Computed values

* tetragonal Ta$_{5}$MoSi$_{2}$ (space group #115): PET-MAD-S 1.6 (machine-learned potential) compression modulus 182 GPa
* monoclinic MoTlOCl$_{4}$ (space group #5): optPBE-vdW magnetic moment per atom 0.14 μB/atom
* tetragonal Ag$_{2}$CdSiTe$_{4}$ (space group #121): MACE-MPA-0 (machine-learned potential) frequency of the lowest Γ-point optical mode (negative values denote imaginary frequencies) 35.20 cm-1
* tetragonal KAg$_{2}$PS$_{4}$ (space group #121): r2SCAN formation energy -0.61 eV per atom
* tetragonal ZrPb$_{2}$CGe$_{2}$ (space group #119): SevenNet-0 (machine-learned potential) (remark: doubtful: it relaxed to a cell whose proportions differ from the given one's by over 8%) formation energy 0.79 eV per atom
* CrB-type NbB (space group Cmcm), +1.6% biaxial strain in the (001) plane: PBEsol average volume per atom 11.5 Å³/atom [measured: unstrained NbB (Cmcm): volume = 11.39 Å³/atom (diffraction)]
* tetragonal In$_{2}$SbS (space group #123): RPA@r²SCAN formation energy -0.33 eV per atom
* Si4C3Ge (space group I-42m): PET-OMat-S (machine-learned potential) average volume per atom 12.8 Å³/atom